Simulation summary

| formula | symmetry | functional | remark | theoretical band gap [eV] | experimental value |
|---|---|---|---|---|---|
| PrHCl2 | P63/mmc | DFT-HSE06 | 4f levels left out | 5.35 | - |
| TlLaSe2 | P63/mmc | r2SCAN+rVV10 | - | 1.96 | - |
| A15 Cr₃Ge | - | DFT-PBE | - | 0.00 | band gap = 0 eV (A15, a metal, no gap) |
| Ag3NbS4 | I-42m | DFT-HSE06 | - | 1.84 | - |
| HeAlF3 | Pm-3m | DD-r2SCANH | - | 16.06 | - |
| B2 ZnRh | - | DFT-r2SCAN | - | 0.00 | - |
| Fe₃Ni₂F₁₀ | C2/m | r2SCAN+U | - | 2.86 | - |
| Mg2CdWN4 | Pmn21 | DFT-r2SCAN | - | 2.88 | - |
| Na₄SiSe₃S | P2₁ | DFT-PBE | - | 2.14 | - |
| lithium lanthanum orthosilicate (LiLaSiO₄) | I4̄ | DFT-HSE06 | - | 6.74 | - |
| cubic cesium strontium chloride | Pm3̄m | DFT-HSE06 | - | 6.29 | - |
| RaBaPbTeO6 | R3 | DFT-HSE06 | - | 4.82 | - |
| HfBiKS₄ | Pmma | DFT-r2SCAN | - | 1.77 | - |
| Al₆NbSc | P4/mmm | DFT-r2SCAN | - | 0.00 | - |
| FeF2 | P-3m1 | DFT-HSE06 | - | 3.73 | - |
| VIr8 | I4/mmm | DFT-PBE | - | 0.00 | - |
| VFe₂F₆ | P4₂/mnm | r2SCAN+U | - | 2.11 | - |
| half-Heusler MgLiP | F4̄3m | DD-r2SCANH | - | 2.63 | band gap = 2.3 eV (cubic MgAgAs type (C1b, half-Heusler), powder, 300 K, UV-Vis diffuse reflectance) |
| CdAs | P4₂/mnm | DFT-HSE06 | - | 0.52 | - |
| HfBiBaRbO₆ | F4̄3m | DFT-r2SCAN | - | 1.76 | - |
| Sm₆O₁₀ | C2/m | DFT-HSE06 | 4f levels left out | 5.20 | - |
| RhNiCs₂O₆ | C2/c | r2SCAN+U | - | 1.04 | - |
| KLaO₄ | I4̄2d | DFT-HSE06 | - | 5.42 | - |
| Cs2CeCl4F2 | C2/m | DFT-HSE06 | - | 3.41 | - |